At the DFT-r2SCAN level, CoLiAs (space group P-62m, hexagonal) shows a total magnetic moment per atom of 0.0 μB per atom. At the r2SCAN+rVV10 level, CuBiSe2 (space group Pnma, orthorhombic) shows an E_form of -0.3 eV atom⁻¹. As measured, CuBiSe2 (phase not stated) has a formation enthalpy of -0.2744 eV/atom (298 K, EMF). According to DFT-PBE, AlB2-type BeB2 has an E_form of 0.1 eV atom⁻¹. In experiments on BeB2 (phase not stated), the formation enthalpy is -15.5 kcal/mol (298 K). According to r2SCAN+U, CoCdLiF6 (space group C2/c, monoclinic) has a ρ of 4.54 g cm⁻³ and an energy above the convex hull of competing phases of 9 meV atom⁻¹. At the DFT-HSE06 level, vulcanite CuTe (space group Pmmn, orthorhombic) shows a computed energy band gap of 0.0 eV. At the r2SCAN with spin-orbit coupling level, WS2 (space group R-3m, rhombohedral) shows a r²SCAN spin-splitting energy ΔE at the VBM of 0.000 meV, a Rashba spin-orbit coupling strength at the top of the valence band in r2SCAN of 0.00 eV Å, a conduction-band-edge spin splitting calculated with r²SCAN of 0.000 meV, a r²SCAN conduction-band-edge Rashba constant of 0.00 eV Å and a valence-band-edge valley splitting calculated with r²SCAN of 0.000 meV. According to r2SCAN+U, Fe8Ge3O16 (space group P1, triclinic) has a maximum on-site magnetic moment of 3.98 μB, a saturation magnetization of 1.03 T and a FM stabilisation energy against the most favourable competing order of -82 meV per magnetic atom. At the DFT-r2SCAN level, BaMgBi2 (space group Imm2) shows a ρ of 6.89 g cm⁻³, an energy above the convex hull of competing phases of -14 meV atom⁻¹, a cohesive energy per atom of 2.89 eV atom⁻¹ and an electronic DOS g(EF) of 0.06 per eV per atom. According to DFT-HSE06, LuLiTeSe (space group R3m, rhombohedral) has a computed direct band gap of 3.13 eV, a ρ of 6.47 g cm⁻³ and an energy above the convex hull of competing phases of 23 meV atom⁻¹. At the DFT-HSE06 level, AlGaLi2Te4 (space group I-4, tetragonal) shows a computed direct band gap of 2.90 eV. At the r2SCAN+rVV10 level, ReCrLi4O6 (space group C2, monoclinic) shows a ρ of 5.86 g cm⁻³, an energy above the convex hull of competing phases of 39 meV atom⁻¹ and a cohesive energy per atom of 5.12 eV atom⁻¹. At the DFT-r2SCAN level, GdCo5 (space group P6/mmm) shows a volume per atom of 14 A^3/atom. In the lab, it shows a volume of 14.12 Å³/atom (diffraction). According to r2SCAN+rVV10, SnPb2C12F6 (space group P1, triclinic) has an E_form of -1.1 eV atom⁻¹. According to DFT-PBE, Mn3NaO6 (space group Cm, monoclinic) has a maximum on-site magnetic moment of 3.63 μB, a saturation magnetization of 0.21 T and a FM stabilisation energy against the most favourable competing order of -60 meV per magnetic atom. According to r2SCAN+rVV10, V5As3 (space group Pnma) (no spin) has a G of 57.1 GPa and a Young's modulus of 154 GPa. According to DFT-HSE06, Sr5P4 (space group Cmce, orthorhombic) has a computed direct band gap of 1.88 eV. According to DFT-r2SCAN, Ba4Ge15Si8 (space group Pm-3n, cubic) has a ρ of 4.96 g cm⁻³, an energy above the convex hull of competing phases of 132 meV atom⁻¹, a cohesive energy per atom of 3.99 eV atom⁻¹ and an electronic DOS g(EF) of 0.78 per eV per atom. At the DFT-r2SCAN level, CsNaMgI4 (space group I-4) shows a ρ of 3.42 g cm⁻³ and a cohesive energy per atom of 2.66 eV atom⁻¹. At the r2SCAN+U level, TcTiO4 (space group I4_1md, tetragonal) shows an E_form of -2.5 eV atom⁻¹. According to DFT-r2SCAN, MgTlCl3 (space group Pnma, orthorhombic) has a total magnetic moment per atom of 0.0 μB per atom. According to DFT-r2SCAN, Rh3Ce2Si5 (space group Ibam, orthorhombic) has a volume per atom of 17 A^3/atom. At the DFT-PBE level, MgCaGe (space group Pnma, orthorhombic) shows a volume per atom of 24 A^3/atom. At the DFT-r2SCAN level, CoSc4C2O (space group Pmma, orthorhombic) shows an E_form of -1.2 eV atom⁻¹. According to DFT-r2SCAN, double perovskite InNaCs2F6 has a K of 41 GPa, a G of 22 GPa and a Young's modulus of 56 GPa.